DFT results

[DFT (PBEsol)] L10 CoNi [P4/mmm], Fe substituting for Ni, 25% Fe: a = 2.439 Å, c-axis lattice parameter = 3.518 Å, mean distance between the dopant and its 12 nearest neighbours = 2.455 Å, relative change in mean atomic volume = 0.961 %
[DFT (PBE)] HfTiSi4 [C2/m]: a = 14.10 Å, lattice constant b = 3.621 Å, c-axis lattice parameter = 7.244 Å, ∠(a, c) of the conventional cell = 90.08 degrees
[DFT (PBEsol)] Lu2IrAgBi2 [R3m], Pd substituting for Ag, 1 in 4: a = 4.665 Å, c-axis lattice parameter = 22.83 Å, mean distance between the dopant and its 8 nearest neighbours = 2.853 Å, relative change in mean atomic volume = -0.923 %
[DFT (PBEsol)] MoPt2Si3 [Pmc21]: a = 3.493 Å, lattice constant b = 9.139 Å, c-axis lattice parameter = 5.465 Å [measured: a = 3.484, b = 9.151, c = 5.482 Å (293 K, diffraction, on the paper's own axes)]